Computed values

crystal; space group; theory; atomic volume [A^3/atom]; observed
TaCoSi2; #129; r²SCAN; 13.3; -
Ca3RuO5; P-1; r²SCAN; 13.0; -
Y2GeAs3; #164; r²SCAN; 23.4; -
Zr2Mn3Be14; #166; r²SCAN; 10.6; -
cubic strontium fluoride; -; r²SCAN+rVV10; 16.0; volume = 15.54 Å³/atom (diffraction)
ErFe3N4; #4; r²SCAN; 12.2; -
ScBe4C2N; R3m; r²SCANh; 7.9; -
Ga3N2; #119; r²SCAN; 12.9; -
GdRuO3; #62; HSE; 11.7; -
Y8Si; #123; r²SCAN; 33.4; -
InSnSiSb; #7; r²SCAN+rVV10; 31.1; -
Ag2AlSn3Ge3; #51; r²SCAN; 24.7; -
V3Co3GaGe2; #189; r²SCAN; 13.0; -
Fe2PdS4; P2/c; r²SCAN+rVV10; 20.9; -
AlB; #187; r²SCAN; 10.5; -
Mg2CrAu; P21/m; r²SCAN; 17.6; -
FeCo2; Immm; revTPSS; 10.8; -
K2MoCrAs2; #174; r²SCAN; 28.0; -
CoNiCu3; #166; r²SCAN; 11.1; -
Ca3RuInP4; P-4m2; r²SCAN; 22.3; -
Y2TiAl; #71; r²SCAN; 25.5; -
BaHfTe2; #63; r²SCAN; 35.9; -
La3Mn2N5; #71; r²SCAN; 14.6; -
Ba2HfOS3; #62; r²SCAN; 29.2; -